First-principles data

Compound & Space group & System & Theory & Remark & Result & observed \\
\hline
NbCu & P63/mmc & - & r²SCAN & - & Fermi-surface average of v$_F$ 2.780 10⁵ m/s & - \\
NiAg$_3$ & No. 221 & - & GGA-PBE & - & Fermi-surface average of v$_F$ 4.547 10⁵ m/s; Voigt–Reuss–Hill shear modulus 29.59 GPa; Young's modulus (Voigt–Reuss–Hill average) 81.36 GPa; elastic stiffness c11 128.1 GPa; elastic stiffness c12 98.13 GPa; elastic stiffness c44 46.57 GPa & - \\
AgAuCuSn & No. 156 & - & GGA-PBE & doubtful & Fermi-surface average of v$_F$ 9.578 10⁵ m/s & - \\
L12 TiPt$_3$ & No. 221 & - & WC & - & Fermi-surface average of v$_F$ 2.664 10⁵ m/s; Voigt–Reuss–Hill shear modulus 121.6 GPa; Young's modulus (Voigt–Reuss–Hill average) 316.4 GPa; elastic stiffness c11 381.3 GPa; elastic stiffness c12 206.5 GPa; elastic stiffness c44 151.7 GPa & - \\
TiMoN$_2$ & No. 164 & - & GGA-PBEsol & - & Fermi-surface average of v$_F$ 3.681 10⁵ m/s & - \\
AgInSn & No. 8 & +2% biaxial strain in the (010) plane & RPBE & doubtful & Fermi-surface average of v$_F$ 9.854 10⁵ m/s & - \\
Ti2SiGe & P-6m2 & -2.4% biaxial strain in the (0001) plane, other dimensions held & optB88-vdW & - & Fermi-surface average of v$_F$ 3.182 10⁵ m/s; energy difference ΔE with respect to the unstrained lattice 14.15 meV per atom; mean biaxial stress (tension positive) -5.442 GPa & - \\
Mg3Bi & Pm-3m & on the lattice of Mg3Sb & DFT-LDA & doubtful & Fermi-surface average of v$_F$ 10.22 10⁵ m/s & - \\
HfSi & No. 65 & on the lattice of TiSi & LAK & - & Fermi-surface average of v$_F$ 7.123 10⁵ m/s & - \\
HfTiN$_2$ & No. 187 & -2% biaxial strain in the (11-20) plane & GGA-PBE & doubtful & Fermi-surface average of v$_F$ 4.368 10⁵ m/s & - \\
AlPN$_2$ & No. 187 & - & PBEsol+D3(BJ) & doubtful & Fermi-surface average of v$_F$ 4.854 10⁵ m/s & - \\
MoSiC$_2$ & No. 156 & +3% biaxial strain in the (10-10) plane, other dimensions held & r2SCAN+SOC & - & Fermi-surface average of v$_F$ 3.510 10⁵ m/s; energy difference ΔE with respect to the unstrained lattice 33.19 meV per atom; mean biaxial stress (tension positive) 14.29 GPa & - \\
L12 CuAu$_3$ & - & - & GGA-PBEsol & - & Fermi-surface average of v$_F$ 8.959 10⁵ m/s; Voigt–Reuss–Hill shear modulus 36.31 GPa; Young's modulus (Voigt–Reuss–Hill average) 101.8 GPa; elastic stiffness c11 203.5 GPa; elastic stiffness c12 157.9 GPa; elastic stiffness c44 49.57 GPa & - \\
Ag$_2$CuSn & No. 156 & at 2.5 GPa & GGA-PBE & doubtful & Fermi-surface average of v$_F$ 9.741 10⁵ m/s & - \\
PtAu & No. 187 & - & GGA-PBE & - & Fermi-surface average of v$_F$ 7.482 10⁵ m/s & - \\
Sb & Pm-3m & at 2 GPa & LAK & - & Fermi-surface average of v$_F$ 16.33 10⁵ m/s & - \\
AgAuCuBi & P3m1 & on the lattice of AgAuCuSn & AM05 & doubtful & Fermi-surface average of v$_F$ 10.04 10⁵ m/s & - \\
SnCdS$_2$ & No. 99 & at 1.5 GPa & rev-vdW-DF2 & - & Fermi-surface average of v$_F$ 3.889 10⁵ m/s & - \\
AuInTe$_2$ & No. 156 & - & AM05 & doubtful & Fermi-surface average of v$_F$ 3.257 10⁵ m/s & - \\
cubic ReO$_3$ & - & +2% uniaxial strain along [001], other dimensions held & GGA-PBEsol & - & Fermi-surface average of v$_F$ 8.420 10⁵ m/s; energy difference ΔE with respect to the unstrained lattice 9.768 meV per atom; uniaxial stress σ (positive in tension) 11.84 GPa & - \\
VMoN$_2$ & No. 123 & at 6 GPa & GGA-PBE & doubtful & Fermi-surface average of v$_F$ 3.948 10⁵ m/s; largest local magnetic moment (spin contribution) 0.447 Bohr magnetons & - \\
SnSb & No. 123 & +1.5% uniaxial strain along [110], other dimensions held & GGA-PBEsol & doubtful & Fermi-surface average of v$_F$ 11.31 10⁵ m/s & - \\
Ge & P63/mmc & - & r²SCAN & doubtful & Fermi-surface average of v$_F$ 13.35 10⁵ m/s & - \\
NiBN$_2$ & No. 187 & - & TPSS & doubtful & Fermi-surface average of v$_F$ 3.587 10⁵ m/s & - \\
PdCoOS & No. 160 & -1% biaxial strain in the (11-20) plane & GGA-PBEsol & - & Fermi-surface average of v$_F$ 2.977 10⁵ m/s; energy difference ΔE with respect to the unstrained lattice 2.876 meV per atom; mean biaxial stress (tension positive) -3.704 GPa & - \\
InBi & P4/nmm & +2.4% uniaxial strain along [001], other dimensions held & r2SCAN+D3(BJ) & doubtful & Fermi-surface average of v$_F$ 6.732 10⁵ m/s & - \\
Ag & - & - & GGA-PBE & - & Fermi-surface average of v$_F$ 13.87 10⁵ m/s; Voigt–Reuss–Hill shear modulus 27.53 GPa; Young's modulus (Voigt–Reuss–Hill average) 75.08 GPa; elastic stiffness c11 111.4 GPa; elastic stiffness c12 81.80 GPa; elastic stiffness c44 41.65 GPa & shear modulus = 30.3 GPa (fcc), Young's modulus = 82.5 GPa (293 K, isotropic value from measured elastic constants), C11 = 124 GPa (single crystal, 300 K), C12 = 89.7 GPa (fcc, single crystal, 298 K), C44 = 46 GPa (fcc, single crystal) \\
CsCl-type CuZr & - & +2% biaxial strain in the (111) plane & GGA-PBEsol & - & Fermi-surface average of v$_F$ 2.898 10⁵ m/s; energy difference ΔE with respect to the unstrained lattice 7.881 meV per atom; mean biaxial stress (tension positive) 3.795 GPa & - \\
HfZrN$_2$ & No. 123 & - & r²SCAN & doubtful & Fermi-surface average of v$_F$ 10.58 10⁵ m/s & - \\
TaSiCSn & Pmm2 & -1.5% uniaxial strain along [001], other dimensions held & GGA-PBEsol & doubtful & Fermi-surface average of v$_F$ 3.041 10⁵ m/s & - \\
NbP & No. 194 & started as NiAs type & GGA-PBE & doubtful & Fermi-surface average of v$_F$ 2.939 10⁵ m/s & - \\
HfTiGe$_2$ & No. 65 & on the lattice of HfTiSi2 & optB86b-vdW & doubtful & Fermi-surface average of v$_F$ 3.741 10⁵ m/s & - \\